SmTe in P63/mmc, started as NiAs type
functional: PET-OMat-S (machine-learned potential)
θ_D from elastic constants: 187.6 K
expt.: SmTe (NaCl type, Fm-3m): Debye temperature 151 K (298 K, diffraction, X-ray Debye-Waller factors)

orthorhombic Fe3IrNi5Pt3 in Pmmm
functional: MACE-MPA-0 (machine-learned potential)
remark: without LO-TO splitting
highest Γ-point phonon frequency: 246 cm^-1

InAlPAs in Pmm2
functional: PET-OMat-S (machine-learned potential)
θ_D from elastic constants: 327.2 K

NiAs-type PtSn in P63/mmc
functional: r2SCAN
mean atomic volume: 20.3 Å³/atom
expt.: volume 19.91 Å³/atom (diffraction)

platinum diselenide, freestanding sheet
functional: r2SCAN
electron affinity: 4.37 eV

BaSrHfZrO6 in P4/nmm, +4.5% shear strain between [001] and [110]
functional: PBEsol
CBM effective mass: 0.47 mₑ

orthorhombic zinc thiogallate in Aem2
functional: PET-OMAD-S (machine-learned potential)
formation energy per atom: -0.74 eV/atom

orthorhombic CN3Nb2W2 in Cmmm
functional: PBE
density of states within about 0.2 eV of the Fermi energy: 0.514 states/eV per atom

monoclinic GeO16Si6Sn in C2, ε_biax = +1% in the (010) plane
functional: PBEsol
orientationally averaged effective hole mass (harmonic average): 3.195 mₑ
ΔE vs. the undeformed cell: 0.148 meV per atom
average in-plane stress (σ_xx + σ_yy)/2 (tensile > 0): 0.384 GPa

B2 ruthenium aluminide in Pm-3m
functional: PBEsol
density of states within about 0.2 eV of the Fermi energy: 0.773 states/eV per atom
Fermi velocity averaged over the Fermi surface: 5.696 10⁵ m/s
polarization-averaged intraband plasma energy: 7.861 eV
(ρλ)_avg over directions: 5.535 10⁻¹⁶ Ω m²

tetragonal HgSeSnTe in P4/mmm
functional: PBEsol
crystal density: 8.123 g cm⁻³
mean nearest-neighbor separation: 2.914 Å
a-axis length: 4.295 Å
unit-cell edge length c: 5.829 Å
⟨d_NN⟩ (Hg site, 6-fold coordination): 2.996 Å

trigonal PbSe2Zn in P3m1, under an applied pressure of 1 GPa
functional: PBE
orientationally averaged effective hole mass (harmonic average): 0.465 mₑ

orthorhombic NbO4Ti in Cmmm, uniaxial [100] strain of -2.25%, laterally clamped
functional: PBEsol
density of states within about 0.2 eV of the Fermi energy: 0.554 states/eV per atom
ΔE vs. the undeformed cell: 9.445 meV per atom
uniaxial stress (tension positive): -12.58 GPa

trigonal MgPbSSe in P3m1
functional: LDA
calculated E_g (direct): 0.426 eV

tetragonal tin dioxide in P4_2/nmc
functional: SCAN
orientationally averaged effective hole mass (harmonic average): 1.058 mₑ

YScO3 in P3m1
functional: r2SCAN
calculated E_g (direct): 4.481 eV